Calculated properties

PBEsol gives Ni3Au3Co (Imm2) a lattice parameter along the a axis of 2.724 angstrom, a cell length b of 3.383 angstrom, a c of 20.28 angstrom, a density of 14.68 g/cc, an average nearest-neighbour interatomic distance of 2.516 angstrom and an average bond length from Au to its 12 closest atoms of 2.758 angstrom.
r2SCAN predicts that an Al_{Ni} center in NiY2Mg (P4/mmm) (25% Al) has a lattice parameter along the a axis of 3.540 angstrom, a c of 7.635 angstrom, a ⟨dNN⟩ (dopant site, 8-fold coordination) of 3.060 angstrom and an atomic volume change ΔΩ/Ω0 of 1.793 %.
r2SCAN predicts that BeNaP (P-6m2) has a lattice parameter along the a axis of 3.664 angstrom and a c of 4.456 angstrom.
r2SCAN+rVV10 gives Mn2GeBr6 (C2/m) a lattice parameter along the a axis of 16.83 angstrom, a cell length b of 3.882 angstrom and a c of 7.760 angstrom.
r2SCAN predicts that SnLa (Cmcm) has a lattice parameter along the a axis of 4.834 angstrom, a cell length b of 12.01 angstrom, a c of 4.448 angstrom, a density of 6.625 g/cc, an average nearest-neighbour interatomic distance of 3.187 angstrom and a minimum distance between any two atoms of 3.042 angstrom. In experiments on it, a = 4.763, b = 11.911, c = 4.409 Å (single crystal, single-crystal X-ray diffraction, on the paper's own axes).
r2SCAN gives Mg substituting for Al (site 3 of 3) in MoAl5 (P6322) (1 in 40) a lattice parameter along the a axis of 4.878 angstrom, a c of 8.863 angstrom, a ⟨dNN⟩ (dopant site, 12-fold coordination) of 2.802 angstrom and an atomic volume change ΔΩ/Ω0 of 0.520 %.
r2SCAN predicts that a Cd_{Ca} center in Pt3Sc2Ca (P4/mmm) (1 in 4) has a lattice parameter along the a axis of 3.272 angstrom, a c of 10.36 angstrom, a ⟨dNN⟩ (dopant site, 14-fold coordination) of 3.170 angstrom and an atomic volume change ΔΩ/Ω0 of -1.557 %.
r2SCAN+D3(BJ) gives Sn3TiS5Se3 (P1) a lattice parameter along the a axis of 3.659 angstrom, a cell length b of 6.398 angstrom and a c of 12.53 angstrom.
r2SCAN predicts that a Zn_{Al} center (site 2 of 2) in AlGaInSb3 (Pm) (1 in 4) has a lattice parameter along the a axis of 7.652 angstrom, a cell length b of 4.423 angstrom, a c of 10.95 angstrom, a ⟨dNN⟩ (dopant site, 4-fold coordination) of 2.647 angstrom and an atomic volume change ΔΩ/Ω0 of -0.754 %.
r2SCAN+rVV10 predicts that tetragonal PbO has a lattice parameter along the a axis of 3.991 angstrom and a c of 4.993 angstrom. Measurements on PbO (P4/nmm) find a = 3.975, c = 5.023 Å (red, tetragonal, 300 K).
r2SCAN predicts that In3Ga2PSb4 (R3m) has a lattice parameter along the a axis of 4.432 angstrom, a c of 54.53 angstrom, a density of 5.382 g/cc, an average nearest-neighbour interatomic distance of 2.671 angstrom and a minimum distance between any two atoms of 2.557 angstrom.
r2SCAN predicts that Ga2In4N3As3 (P3m1) has a lattice parameter along the a axis of 3.791 angstrom and a c of 19.16 angstrom.
r2SCAN gives Al2Ga3ScN6 (R3) a lattice parameter along the a axis of 5.592 angstrom and a c of 15.25 angstrom.
r2SCAN gives an In_{Si} center in Ga3Ba2Si (Fmmm) (1 in 4) a lattice parameter along the a axis of 8.754 angstrom, a cell length b of 10.29 angstrom, a c of 15.23 angstrom, a ⟨dNN⟩ (dopant site, 3-fold coordination) of 2.644 angstrom and an atomic volume change ΔΩ/Ω0 of 2.603 %.
r2SCAN predicts that a Mn_{Hf} center in zircon-type HfSiO4 (1 in 6) has a lattice parameter along the a axis of 6.513 angstrom, a c of 5.983 angstrom, a ⟨dNN⟩ (dopant site, 8-fold coordination) of 2.184 angstrom and an atomic volume change ΔΩ/Ω0 of -1.024 %.
r2SCAN gives MgSn5Te6 (C2/m) a lattice parameter along the a axis of 7.746 angstrom, a cell length b of 13.37 angstrom and a c of 7.745 angstrom.
r2SCAN predicts that Zn substituting for Ge (site 1 of 3) in La2Cu4Ge3As (P4mm) (1 in 9) has a lattice parameter along the a axis of 4.212 angstrom, a c of 10.22 angstrom, a ⟨dNN⟩ (dopant site, 5-fold coordination) of 2.474 angstrom and an atomic volume change ΔΩ/Ω0 of 0.017 %.
r2SCAN predicts that an Al_{Si} center in PdLaSi (P6_3/mmc) (1 in 8) has a lattice parameter along the a axis of 4.265 angstrom, a c of 8.651 angstrom, a ⟨dNN⟩ (dopant site, 3-fold coordination) of 2.485 angstrom and an atomic volume change ΔΩ/Ω0 of 0.668 %.
HSE06 predicts that Fe substituting for In in wolframite-type InVO4 (P2/c) (1 in 4) has a lattice parameter along the a axis of 4.659 angstrom, a cell length b of 5.624 angstrom, a c of 4.885 angstrom, a ⟨dNN⟩ (dopant site, 6-fold coordination) of 2.081 angstrom and an atomic volume change ΔΩ/Ω0 of -2.201 %.
r2SCAN predicts that SnIn4Ag15 (P4/mmm) has a lattice parameter along the a axis of 4.237 angstrom and a c of 20.55 angstrom.
r2SCAN predicts that Pb substituting for In in Ni2AuIn2 (P4/mbm) (1 in 12) has a lattice parameter along the a axis of 6.918 angstrom, a c of 3.373 angstrom, a ⟨dNN⟩ (dopant site, 6-fold coordination) of 2.648 angstrom and an atomic volume change ΔΩ/Ω0 of 0.840 %.
r2SCAN predicts that a Pt_{Ni} center in Al3Cu2NiIr2 (Cmm2) (1 in 4) has a lattice parameter along the a axis of 5.256 angstrom, a cell length b of 7.547 angstrom, a c of 5.283 angstrom, a ⟨dNN⟩ (dopant site, 12-fold coordination) of 2.685 angstrom and an atomic volume change ΔΩ/Ω0 of 1.237 %.
rVV10 predicts that Mo3VTe8 (Pmm2) has a lattice parameter along the a axis of 3.608 angstrom, a cell length b of 14.01 angstrom and a c of 6.275 angstrom.
HSE06 gives Pb substituting for Ge in MgGeP2 (I-42d) (25% Pb) a lattice parameter along the a axis of 5.806 angstrom, a c of 10.93 angstrom, a ⟨dNN⟩ (dopant site, 4-fold coordination) of 2.570 angstrom and an atomic volume change ΔΩ/Ω0 of 4.596 %.
r2SCAN predicts that a Ni_{Fe} center (next to 8 Co and 6 Fe) in PtCo5Fe6 (P-3m1) (1 in 18) has a lattice parameter along the a axis of 4.067 angstrom, a c of 9.975 angstrom, a ⟨dNN⟩ (dopant site, 14-fold coordination) of 2.639 angstrom and an atomic volume change ΔΩ/Ω0 of -0.352 %.
r2SCAN gives ordered Ga0.4Al0.6 (R-3m) a lattice parameter along the a axis of 2.891 angstrom, a c of 33.95 angstrom, a density of 4.468 g/cc, an average nearest-neighbour interatomic distance of 2.804 angstrom and a minimum distance between any two atoms of 2.789 angstrom.
r2SCAN+D3(BJ) gives an Y_{Ta} center (14-fold site) in Ta2Se (P4/nmm) (1 in 16) a lattice parameter along the a axis of 3.379 angstrom, a c of 9.988 angstrom, a ⟨dNN⟩ (dopant site, 14-fold coordination) of 3.080 angstrom and an atomic volume change ΔΩ/Ω0 of 1.723 %.
r2SCAN predicts that Ti2CrRh (P4/mmm) has a lattice parameter along the a axis of 3.024 angstrom, a c of 6.167 angstrom, a density of 7.378 g/cc, an average nearest-neighbour interatomic distance of 2.616 angstrom and a minimum distance between any two atoms of 2.594 angstrom.
HSE06 predicts that an atomically thin sheet of GaSF has a lattice parameter along the a axis of 3.646 angstrom and a vertical distance between the top and bottom atoms of 2.692 angstrom.
r2SCAN predicts that a Mg_{Zr} center (8-fold site) in Zr3GeO8 (I-42m) (1 in 6) has a lattice parameter along the a axis of 5.062 angstrom, a c of 10.28 angstrom, a ⟨dNN⟩ (dopant site, 8-fold coordination) of 2.243 angstrom and an atomic volume change ΔΩ/Ω0 of -0.336 %.
r2SCAN gives N substituting for O (site 2 of 2) in Mg2WMoO6 (R3) (1 in 24) a lattice parameter along the a axis of 5.176 angstrom, a c of 14.08 angstrom, a ⟨dNN⟩ (dopant site, 4-fold coordination) of 2.074 angstrom and an atomic volume change ΔΩ/Ω0 of 0.117 %.
PBEsol gives a slab model of the (100) surface of Ga2HfY2 (about 14 Å thick (on the ordered crystal's own axes)) a lattice parameter along the a axis of 4.264 angstrom, a cell length b of 7.263 angstrom, an average nearest-neighbour interatomic distance of 2.772 angstrom and a vertical distance between the top and bottom atoms of 13.13 angstrom.